First-principles data

Crystal & Symmetry & Case & Theory & V/N [Å^3/atom] & experiment \\
\hline
Zn5SSe3Te & Imm2 & +1.6% biaxial strain in the (001) plane & PET-OMAD-S (machine-learned potential) & 23.1 & - \\
MnFeCo3Ni3 & P-4m2 & under biaxial strain of -3% in the (001) plane & PBEsol & 10.3 & - \\
cubic barium yttrium tantalate & - & at 2.5 gigapascals & PET-MAD-S 1.6+D3(BJ) (machine-learned potential) & 14.7 & - \\
Mo2S3Se & P3m1 & - & LDA & 17.5 & - \\
cubic barium zirconate & Pm-3m & - & WC & 14.7 & volume = 14.73 Å³/atom (diffraction) \\
InLiO & P4/mmm & under biaxial strain of -0.75% in the (001) plane & PBEsol & 13.1 & - \\
Hf6AlSiC4 & P-6m2 & - & PBEsol & 14.7 & - \\
PbSnSTe & Pmm2 & - & PBE & 32.2 & - \\
In2PAs & R3m & +1% uniaxial deformation along [11-20] & PBEsol & 26.9 & - \\
KBiZr2O6 & C2/m & - & MACE-MPA-0 (machine-learned potential) & 18.9 & - \\
PtPd5 & Pmmm & - & EAM (force field) & 14.7 & - \\
InGaS2 & P-6m2 & - & optB88-vdW & 24.7 & - \\
Sr2TiRuO6 & I4/m & under biaxial strain of -1% in the (110) plane & PBE & 12.1 & - \\
TiO2 & Fd-3m & at 4.5 GPa & Buckingham (force field) & 24.3 & TiO2 (P42/mnm) at ambient pressure: volume = 10.39 Å³/atom (300 K, diffraction) \\
In3GaAl2N6 & P3m1 & -1% uniaxial strain along [0001] & PBEsol & 13.0 & - \\
K2SiF6 & Fm-3m & -0.5% biaxial strain in the (111) plane & PET-MAD-S 1.6+D3(BJ) (machine-learned potential) & 14.0 & unstrained K2SiF6 (Fm-3m): volume = 14.99 Å³/atom (diffraction) \\